First-principles data

When Heusler Co2FeGe [Fm-3m] is calculated with r²SCAN, the net magnetization is 1.50 μB/atom. When Co2FeGe (Fm-3m) is measured, the saturation moment per atom is 1.427 μB (polycrystal, 1.8 K, VSM).